MnPt5P (P4/mmm): calculated and measured properties

Lattice constant c
- calculated, GGA-PBEsol: 6.847 Å
- calculated, r²SCAN: 6.935 Å
- experiment: 6.932 Å (single crystal, 300 K, single-crystal XRD)
- experiment: 6.931 Å (anti-CeCoIn5-type tetragonal, XRD)
- experiment: 6.921 Å (layered tetragonal, 296 K, single crystal X-ray diffraction)

Lattice constant a
- calculated, GGA-PBEsol: 3.892 Å
- calculated, r²SCAN: 3.909 Å
- experiment: 3.891 Å (layered tetragonal, 296 K, single crystal X-ray diffraction)
- experiment: 3.896 Å (anti-CeCoIn5-type tetragonal, XRD)
- experiment: 3.897 Å (single crystal, 300 K, single-crystal XRD)

Net moment
- calculated, HSE: 0.697 μB/atom
- calculated, r²SCAN: 0.674 μB/atom
- calculated, GGA-PBEsol: 0.642 μB/atom
- calculated, BEEF-vdW: 0.649 μB/atom
- calculated, LDA: 0.631 μB/atom
- calculated, HISS: 0.719 μB/atom
- experiment: 0.6414 μB (saturation moment per atom, layered tetragonal, single crystal, in a saturating field, 2 K, magnetisation)